Crystal, Space group, Case, Theory, Remark, Average volume per atom [Å³ per atom], lab value
Sn₃Ge₄C, P3m1, (101̄0) plane strained biaxially by -0.75%, LDA, -, 22.5, -
InKRb₂F₆, Fm3̄m, -, PBEsol, -, 18.9, "volume 18.78 Å³/atom (298 K, diffraction)"
Cd2SeTe, R3m, +1.5% biaxial strain in the (0001) plane, PET-OMat-S (machine-learned potential), -, 33.7, -
Si₃P₄, I4̄3d, -, PET-MAD-S 1.6 (machine-learned potential), -, 18.7, -
NbTaN₂, Pmm2, (100) plane strained biaxially by +2.4%, PBE, -, 11.4, -
Ga₂S₂Te, I4₁md, -, MACE-MPA-0 (machine-learned potential), -, 27.3, -
Ge₃Si₂C₇, Cm, (100) plane strained biaxially by +1.2%, PET-MAD-S 1.6 (machine-learned potential), -, 11.1, -
In₄Pd₃Au, P3m1, -, PBEsol, -, 18.9, -
NbGaO₄, I4̄m2, -, MACE-MPA-0 (machine-learned potential), -, 12.7, NbGaO4 (C2): volume 12.59 Å³/atom (diffraction)
Ta3SiC4, P-43m, -, r2SCAN, -, 13.2, -
InAlP2, P-4m2, +2% biaxial strain in the (001) plane, GFN1-xTB (tight binding), -, 24.1, -
Zn₂SiO₄ phase II, -, (001) plane strained biaxially by -2%, rigid-ion Morse (force field), -, 11.2, unstrained Zn2SiO4 (R-3): volume 12.46 Å³/atom (diffraction)
fergusonite NbLaO₄, C2/c, (010) plane strained biaxially by +0.5%, MACE-MPA-0 (machine-learned potential), -, 14.5, unstrained NbLaO4 (C2/c): volume 13.95 Å³/atom (diffraction)
Al₂Ni, I4/mmm, -, PBE, -, 13.5, -
WTiCN, P3m1, -, LDA, -, 9.9, -
KBr, P6₃/mmc, -, PET-OMat-S (machine-learned potential), -, 46.5, KBr (Fm-3m): volume 35.94 Å³/atom (diffraction)
4H-GeC, P63mc, +1% biaxial strain in the (0001) plane, LDA, -, 11.6, -
Zn4SSe3, Cc, -, PBEsol, doubtful: it relaxed to a cell whose proportions differ from the given one's by over 8%, 21.5, -
MnRh2Cu2, P4/mmm, -, PBE, -, 13.2, -
Ni₆Pd₃Fe₂Mn, Pm, -0.75% axial strain in the [001] direction, PBEsol, -, 11.9, -
HgZnSSe, Pmm2, (001) plane strained biaxially by -3%, SCAN, -, 23.4, -
HfS₂, P4₂/nmc, -, r2SCAN, -, 20.5, -
ZrHfPb₂O₆, P4/mmm, -, MACE-MPA-0 (machine-learned potential), -, 14.6, -
Mo₂Se₃Te, Imm2, (010) plane strained biaxially by -1.5%, r2SCAN+D3(BJ), -, 21.2, -